First-principles data

r²SCAN+rVV10 gives SiC (carborundum) (P6$_3$/mmc) (remark: without LO-TO splitting) a highest zone-center phonon frequency of 1023 cm⁻¹. Measurements on SiC (3-layer polytype, F-43m) find a highest zone-centre phonon of 795 cm⁻¹ (Raman).
GGA-PBEsol predicts that Cd$_2$SeTe (P3m1) has a shear modulus (Hill average) of 14.07 GPa, a Young's modulus (Hill average) of 38.30 GPa and an energy relative to the R3m structure of 2.27 meV/atom.
HSE03 predicts that Pb$_3$Ti$_2$SnO$_9$ (P4mm) has a calculated band gap of 2.64 eV.
GGA-PBEsol predicts that Sr$_2$ZrTiO$_6$ (I4/m) (-1.5% [110] uniaxial strain) has a volume of 12.6 Å³ per atom.
GGA-PBE gives GaAlAsSb (R3m) (remark: doubtful: the gap is so narrow that the bands may be inverted) a hole mass (harmonic mean over directions) of 0.080 m_e.
RPBE predicts that W3MoO12 (I4mm) (at 12 GPa) has a volume of 13.6 Å³ per atom.
PBEsol+U predicts that NaY$_2$FeO$_6$ (R-3) (-1.5% [0001] uniaxial strain) (remark: doubtful) has a mean electron effective mass of 2.88 electron masses.
PET-MAD-S 1.6+D3(BJ) (machine-learned potential) gives AlBNP (P-6m2) a lowest optical phonon at the zone centre (negative if imaginary) of 48.14 cm⁻¹.
GGA-PBEsol predicts that Cd$_5$ZnS$_5$Se (P31m) has a hole mass (harmonic mean over directions) of 0.317 m_e, a shear modulus (Hill average) of 18.85 GPa, a Young's modulus (Hill average) of 51.30 GPa, an elastic constant C11 of 87.13 GPa and an elastic constant C12 of 50.95 GPa.
PET-MAD-S 1.6 (machine-learned potential) gives Hf$_3$Sn$_3$N$_8$ (R-3m) a volume of 13.1 Å³ per atom.
GGA-PBE gives PbFCl-type lanthanum oxide iodide a bulk modulus of 14 GPa.
MACE-MPA-0 (machine-learned potential) predicts that Se (Pm-3m) (at 1 GPa) has a volume of 23.1 Å³ per atom. As measured, Se (P21/c) at ambient pressure has a volume of 29.81 Å³/atom (299 K, diffraction).